Task: estimate the SCAN result for Mg₃Y₃AgCuZn in P-6.
Answer: mean density of states in a window of roughly ±0.2 eV centred on EF 0.816 states/eV per atom

When unstrained C18H10Cl2O2S2 (P-1) is measured, the volume is 11.20 Å³/atom (130 K, diffraction).
Task: estimate the rVV10 result for C₁₈H₁₀Cl₂O₂S₂ in P-1 (uniaxial [100] strain of -1.5%).
Answer: volume per atom 10.9 A^3/atom

Q: What does HSE06 give for Sc₂O₂Se in P-3m1?
A: The formation energy is -3.14 eV per atom.

Q: What does PBEsol give for hexagonal Na₂CO₃ (-1% equibiaxial strain in (0001))?
A: The E_strained − E_unstrained is 1.013 meV atom⁻¹ and the average in-plane normal stress (+ tensile, − compressive) is -1.321 GPa.

Q: What does r2SCAN+D3(BJ) give for CS₂ in R-3c (P = 1 GPa)?
A: The volume per atom is 23.5 A^3/atom.

Q: What does HSE06 give for Pt6Mn5Fe in C2/m?
A: The mean density of states in a window of roughly ±0.4 eV centred on EF is 0.303 states/eV per atom, the spin polarization near the Fermi level is -21.38 % and the maximum spin magnetic moment on a single atom is 4.373 μ_B.

Q: What does PBEsol give for MgHgGe₂P₄ in I-4 (uniaxial [001] strain of -2.4%)?
A: The volume per atom is 21.8 A^3/atom.

Task: estimate the TASK result for Al4B2N2As3P in P1.
Answer: strong-absorption onset (α = 10 μm⁻¹) 3.229 eV, R(589 nm) 24.45 %, refractive index at 589 nm 2.956, extinction coefficient at 589 nm 0.042, refractive index at 193 nm 2.781 and extinction coefficient at 193 nm 2.311

Q: What does LDA give for C₁₆H₄Cl₄N₄ in P-1 (remark: doubtful)?
A: The conduction-band effective mass is 3.50 m_0.

Task: estimate the r2SCAN+rVV10 result for ordered PbSe₀.₅Te₀.₅ in Pmn2₁.
Answer: density ρ 8.070 g/cm³, average nearest-neighbor distance ⟨dNN⟩ 3.070 Å, lattice parameter along the a axis 4.478 Å, b-axis length 12.63 Å, c 4.520 Å and ⟨dNN⟩ (Pb site, 3-fold coordination) 3.082 Å

Task: estimate the HISS result for MnAu₃Mg in P2₁/m.
Answer: magnetic moment per atom 0.91 Bohr magnetons per atom

Q: What does r2SCAN+D3(BJ) give for Bi₄SSeTe₄ in Cm?
A: The conduction-band effective mass is 0.18 m_0.

Task: estimate the CHGNet 0.3.0 (machine-learned potential) result for CaV2O6 in P-31m.
Answer: elastic stiffness constant C44 20.42 GPa, ν_VRH 0.388, polycrystalline longitudinal elastic wave velocity vl 5.384 km/s, transverse acoustic velocity vT in polycrystalline form 2.300 km/s and θD from elastic constants 335.8 K

Task: estimate the PBEsol result for RuWO₄ in I4₁md.
Answer: formation energy -1.67 eV per atom

Task: estimate the PET-OMat-S (machine-learned potential) result for W₂RuPt₉ in P4/mmm.
Answer: volume per atom 15.5 A^3/atom

Q: What does PBEsol+DMFT give for CdZr₂Mo in P4/mmm?
A: The calculated electronic band gap is 0.00 eV.